{"formula": "hcp Al", "sg": "P63/mmc", "xc": "DFT-LDA", "volume [Å³ per atom]": 16.0, "experimental value": "Al (Fm-3m): volume = 16.60 Å³/atom (diffraction)"}
{"formula": "C3HfNb4", "sg": "P63/mmc, hexagonal", "xc": "DFT (PBEsol)", "volume [Å³ per atom]": 13.4}
{"formula": "IrNiSi4", "sg": "R-3m, rhombohedral", "case": "at 2.5 GPa", "xc": "r2SCAN meta-GGA", "volume [Å³ per atom]": 14.0}
{"formula": "CaNi5", "sg": "P6/mmm", "xc": "SevenNet-l3i5 (machine-learned potential)", "volume [Å³ per atom]": 13.6}
{"formula": "Zn", "sg": "R-3m", "xc": "PET-MAD-S 1.6 (machine-learned potential)", "remark": "doubtful: it relaxed to a cell whose proportions differ from the given one's by over 8%", "volume [Å³ per atom]": 14.4, "experimental value": "Zn (P63/mmc): volume = 15.21 Å³/atom (diffraction)"}
{"formula": "C2Pb5Si", "sg": "P3m1, trigonal", "case": "-0.75% (0001) biaxial strain", "xc": "DFT (PBEsol)", "volume [Å³ per atom]": 22.4}
{"formula": "CdHg4S6Zn", "sg": "Cm, monoclinic", "xc": "Stillinger-Weber (force field)", "volume [Å³ per atom]": 24.1}
{"formula": "CaPt", "sg": "P213, cubic", "xc": "r2SCAN meta-GGA", "volume [Å³ per atom]": 21.8}
{"formula": "S3SeSnZr", "sg": "P3m1, trigonal", "case": "at 3 GPa", "xc": "DFT-LDA", "volume [Å³ per atom]": 21.0}
{"formula": "Mo3W", "sg": "Immm, orthorhombic", "xc": "DFT (PBEsol)", "volume [Å³ per atom]": 15.4}
{"formula": "AsMn4Sb3", "sg": "P-6m2, hexagonal", "xc": "DFT (PBE)", "volume [Å³ per atom]": 19.2}
{"formula": "β-tin Si", "sg": "I41/amd, tetragonal", "case": "+1% (001) biaxial strain", "xc": "DFT (PBEsol)", "volume [Å³ per atom]": 15.2, "experimental value": "unstrained Si (Fd-3m): volume = 20.02 Å³/atom (diffraction)"}